First-principles data

Nb3WPd4Si4 [Pm] / vdW-DF / calculated Eg: 0.00 eV
GeBi2Te4 [I-4m2] / PBEsol / formation energy from the elements: -0.05 eV atom⁻¹; vs experiment: GeBi2Te4 (R-3m): formation enthalpy = -149.8 kJ/mol, or -0.2218 eV/atom (powder, 298 K, EMF of concentration cells)
NiAs2 [Pa-3], on the lattice of PtAs2 / PBE / bulk elastic modulus: 56 GPa
FeSe (ferrous selenide), 2D slab, -1% equibiaxial in-plane strain / PET-OMAD-S (machine-learned potential) / frequency of the lowest Γ-point optical mode (negative values denote imaginary frequencies): 140.0 cm^-1
ordered SnS0.5Te0.5 [P4/mmm] / PBE / frequency of the lowest Γ-point optical mode (negative values denote imaginary frequencies): -118.9 cm^-1
Zr3NiSi4 [Pm] / AM05 / calculated Eg: 0.00 eV
Fe5Pt3Ni2 [P4/mmm] / PBE / net spin moment: 1.60 Bohr magnetons per atom
MgGe2SiO5 [P3m1] / optB88-vdW (remark: doubtful: the gap is so narrow that the bands may be crossed or inverted) / calculated smallest valence-to-conduction band gap at the same k-point: 0.300 eV
VCd7Ge [Cmmm] / PBE / formation energy from the elements: 0.17 eV atom⁻¹
PtGe2 (platinum digermanide) [P6/mmm] / r2SCAN (remark: doubtful: it includes the strain energy of another functional's geometry) / formation energy from the elements: 0.40 eV atom⁻¹
ordered Sn0.625Si0.375 [P-43m] / LDA / arithmetic mean of the Voigt and Reuss shear moduli: 38.84 GPa / Hill-averaged Young's modulus: 95.97 GPa / elastic stiffness constant C11: 98.66 GPa / elastic stiffness constant C12: 41.33 GPa / elastic stiffness constant C44: 47.60 GPa / νH: 0.235
Bi2Sr2MgCu2O8 [I4/mmm] / SevenNet-l3i5 (machine-learned potential) (remark: doubtful: it includes the strain energy of another functional's geometry) / formation energy from the elements: -1.56 eV atom⁻¹
rutile TiO2 [P42/mnm] / PBE / calculated Eg: 1.93 eV; vs experiment: band gap = 3.05 eV (rutile, approximate)
ordered Sn0.25Ge0.375Si0.375 [Pm] / SevenNet-0 (machine-learned potential) / bulk elastic modulus: 56 GPa
ordered Ga0.5Al0.5P [R3m] / PBEsol / mean atomic volume: 20.3 Å^3/atom
Gd2TiAlO6 [P4/mmm] / PBEsol / formation energy from the elements: -3.26 eV atom⁻¹
FeCo4Ni [P3m1], -0.5% biaxial strain in the (0001) plane / EAM (force field) / mean atomic volume: 11.1 Å^3/atom
CuAu-I-type GaAs0.5Sb0.5, +1% isotropic strain within the (001) plane / PET-OMat-S (machine-learned potential) / frequency of the lowest Γ-point optical mode (negative values denote imaginary frequencies): 63.63 cm^-1
ordered Ge0.5Si0.5O2 [P2_1/c], +1.5% axial strain in the [001] direction / r2SCAN / first-shell Ge bond distance (max.): 1.893 Å / average Poisson strain: -0.402 %
TiSi4C5 [R3m], +2% biaxial strain in the (0001) plane, other dimensions held / GFN1-xTB (tight binding) / calculated smallest valence-to-conduction band gap at the same k-point: 0.934 eV
Al4P3As [Cm], -2.4% uniaxial strain along [010] / HSE06@PBE / calculated smallest valence-to-conduction band gap at the same k-point: 2.254 eV
Mo4S3Se4Te [Pm] / PET-OMAD-S+D3(BJ) (machine-learned potential) / arithmetic mean of the Voigt and Reuss shear moduli: 44.67 GPa / Hill-averaged Young's modulus: 111.7 GPa / νH: 0.250
InS, sheet / PET-OMat-S (machine-learned potential) / frequency of the lowest Γ-point optical mode (negative values denote imaginary frequencies): 35.76 cm^-1
Ga2S2Te [I41md], +1.2% biaxial strain in the (001) plane / PBEsol / εs: 9.6
TiNiGe half-Heusler / PBE / effective mass of electrons: 0.93 m_e
Mn2GaAlPb2 [P4mm], on the lattice of Mn2GaAlSn2 / LDA (remark: doubtful: the result may owe much to the strain of another method's geometry) / net spin moment: 0.96 Bohr magnetons per atom
AgAlSSe [R3m] / r2SCAN+D3(BJ) / mean atomic volume: 23.1 Å^3/atom
corundum-type Ti2O3 [R-3c], -0.5% biaxial strain in the (10-10) plane / GFN1-xTB (tight binding) / mean atomic volume: 9.4 Å^3/atom; vs experiment: unstrained Ti2O3 (R-3c): volume = 10.53 Å³/atom (diffraction)
InAl2GaS6 [R3] / LDA / effective mass of electrons: 0.16 m_e
SnGe9Si2 [P3m1] / PBEsol / mean atomic volume: 23.3 Å^3/atom
TaCrMo2P4 [Pmm2] / r2SCAN / mass density: 7.991 g cm⁻³ / average nearest-neighbor distance ⟨dNN⟩: 2.424 Å / lattice constant a: 3.167 Å / unit cell dimension b: 3.227 Å / unit-cell edge length c: 11.16 Å / avg. NN distance at the Cr site (6 neighbors): 2.384 Å
Ru4IrCu3Al6 [Amm2], [001], [010] shear strain component = +3% / r2SCAN / average nearest-neighbor distance ⟨dNN⟩: 2.522 Å / shortest bond length from Al to its first coordination sphere: 2.445 Å / first-shell Al bond distance (max.): 3.258 Å